DFT results

Q: What does hybrid DFT (HSE06) give for tetragonal ordered Ag2Mg0.875Zn0.125GeO4 (I-4)?
A: The theoretical band gap is 1.92 eV.

Q: What does DFT (r2SCAN) give for monoclinic HgAgO2 (C2/m)?
A: The theoretical band gap is 0.00 eV.

Task: estimate the HSE06+D3 result for monoclinic ordered CuTe0.5Se1.5 (Cc).
Answer: theoretical band gap 1.18 eV

Q: What does hybrid DFT (HSE06) give for cubic YLa3O6 (Ia-3)?
A: The theoretical band gap is 4.52 eV.

Q: What does DD-RSH-CAM with spin-orbit coupling give for monoclinic ordered AgAlTe0.5Se1.5 (C2)?
A: The theoretical band gap is 2.61 eV.

Task: estimate the HSE06 with spin-orbit coupling result for Cu2CdGeTe4 (I-42m).
Answer: theoretical band gap 0.45 eV

Q: What does hybrid DFT (HSE06) give for monoclinic SbO5P (C2/c)?
A: The theoretical band gap is 4.86 eV.

Task: estimate the hybrid DFT (HSE06) result for rhombohedral UY6O12 (R-3).
Answer: theoretical band gap 3.74 eV

Q: What does hybrid DFT (HSE06) give for K3NdAs2S8 (C2/c) (remark: 4f levels left out)?
A: The theoretical band gap is 2.75 eV.

Task: estimate the hybrid DFT (HSE06) result for cubic ordered Sr0.125Ca0.875CeReH6 (F-43m).
Answer: theoretical band gap 2.52 eV

Q: What does hybrid DFT (HSE06) give for magnesium metasilicate post-perovskite (Cmcm)?
A: The theoretical band gap is 7.13 eV.
In the lab, MgSiO3 (enstatite, Pbca) shows a band gap of 8.8 eV (300 K, normal-incidence specular reflectance).

Task: estimate the DD-r²SCANH with spin-orbit coupling result for trigonal Nb4Ra5O15 (P-3m1).
Answer: theoretical band gap 4.85 eV

Task: estimate the hybrid DFT (HSE06) result for AgTaO3 (R-3c).
Answer: theoretical band gap 3.45 eV

Task: estimate the G0W0 with spin-orbit coupling result for TaSbO4 (Pbcn).
Answer: theoretical band gap 3.60 eV
In the lab, TaSbO4 (phase not stated) shows a band gap of 3.7 eV (powder).

Q: What does hybrid DFT (HSE06) give for monoclinic KNdS2O8 (C2/m) (remark: 4f levels left out)?
A: The theoretical band gap is 7.29 eV.

Task: estimate the hybrid DFT (HSE06) result for Ba5Y8Zn4O21 (I4/m).
Answer: theoretical band gap 4.90 eV

Q: What does GW (G0W0@r²SCAN) give for α-dilanthanum trisulfide (start: r²SCAN)?
A: The theoretical band gap is 2.06 eV.
Measurements on La2S3 (phase not stated) find a band gap of 2.91 eV.

Q: What does hybrid DFT (HSE06) give for wurtz-stannite HgCu2SiS4?
A: The theoretical band gap is 1.64 eV.

Q: What does hybrid DFT (HSE06) give for orthorhombic κ-gallium sesquioxide?
A: The theoretical band gap is 4.28 eV.
Experimentally, it has a band gap of 4.9 eV (κ).

Task: estimate the GW (G0W0@r²SCAN) result for α-diarsenic triselenide (start: r²SCAN).
Answer: theoretical band gap 2.20 eV
Experiment gives it a band gap of 1.99 eV (single crystal, 10 K, electroabsorption).

Q: What does DFT (r2SCAN) give for tetragonal SnAlCuS4 (P4_122)?
A: The theoretical band gap is 1.11 eV.

Q: What does hybrid DFT (HSE06) give for Mg2ZnAs2 (P3m1)?
A: The theoretical band gap is 1.15 eV.

Q: What does r²SCANh give for cubic VZr7Pb8O24 (Pm-3m)?
A: The theoretical band gap is 2.03 eV.

Q: What does DFT (r2SCAN) give for cubic sodium thallide (Fd-3m)?
A: The theoretical band gap is 0.00 eV.